First-principles data

PBEsol predicts that MgPtScZn (F-43m) has a mean atomic volume of 16.7 A^3/atom. r2SCAN gives CGeSi8 (R3m) a mean atomic volume of 18.4 A^3/atom. PET-OMat-S (machine-learned potential) predicts that Co3Hf2In3Ir3Lu (Imm2) (remark: not the ground state) has a mean atomic volume of 16.7 A^3/atom. MS-B86bl gives Au2Ge2ScY (P3m1) ((0001)-plane biaxial strain: -0.8%) a mean atomic volume of 19.5 A^3/atom. LDA gives InNi2Ta (Fm-3m) a mean atomic volume of 13.7 A^3/atom. PBEsol gives HfNbSi2Y2 (P-4m2) a mean atomic volume of 21.0 A^3/atom. HSE06 gives wurtzite GeSi (at p = 4 GPa) a mean atomic volume of 20.5 A^3/atom. Measurements on HgS (P3221) find a volume of 23.55 Å³/atom (diffraction). PET-OMAD-S+D3(BJ) (machine-learned potential) gives cinnabar (mercury(II) sulfide) a mean atomic volume of 21.5 A^3/atom. SCAN gives marcasite-type ruthenium dinitride (uniaxial strain ε = +1.5% along [001]) a mean atomic volume of 9.0 A^3/atom. Experimentally, SiO2 (P3221) has a volume of 12.57 Å³/atom (diffraction). PET-OMat-S (machine-learned potential) gives beta-cristobalite silicon(IV) oxide (I-42d) a mean atomic volume of 15.6 A^3/atom. SG4 predicts that CaPd7 (Fm-3m) has a mean atomic volume of 15.4 A^3/atom. r2SCAN gives In4PAs2Sb (P-4m2) a mean atomic volume of 29.3 A^3/atom. WC gives AuBa2Zn (P3m1) a mean atomic volume of 36.2 A^3/atom. PBEsol gives Rh5Ni (P4/mmm) (+1% uniaxial strain along [001]) a mean atomic volume of 13.1 A^3/atom. PET-OMAD-S (machine-learned potential) predicts that MgSSe3Zn3 (Pmm2) has a mean atomic volume of 22.4 A^3/atom. PBEsol gives Al2Ir (Immm) a mean atomic volume of 14.0 A^3/atom. PET-OMat-S (machine-learned potential) predicts that BiNbO5 (P4/n) has a mean atomic volume of 14.8 A^3/atom. PET-MAD-S 1.6+D3(BJ) (machine-learned potential) gives RbKBr2F2 (Cmcm) a mean atomic volume of 24.8 A^3/atom. When CrF4 (C2/c) is measured, the volume is 12.42 Å³/atom (diffraction). rVV10 predicts that chromium(IV) fluoride (CrF4) (P21/c) has a mean atomic volume of 12.0 A^3/atom. r²SCAN+D3(BJ) gives BrCa2CdI5 (Cm) a mean atomic volume of 38.1 A^3/atom. HSE06 predicts that V5Si (R-3m) has a mean atomic volume of 13.0 A^3/atom. MACE-MPA-0 (machine-learned potential) gives Sc6InBi2S3 (C2/m) a mean atomic volume of 21.5 A^3/atom. PET-OMat-S (machine-learned potential) gives GaInS2 (R3m) a mean atomic volume of 22.2 A^3/atom. Experiment gives AuNb3 (Pm-3n) a volume of 17.56 Å³/atom (diffraction). PET-MAD-S 1.6 (machine-learned potential) gives AuNb3 (Cmmm) a mean atomic volume of 17.9 A^3/atom.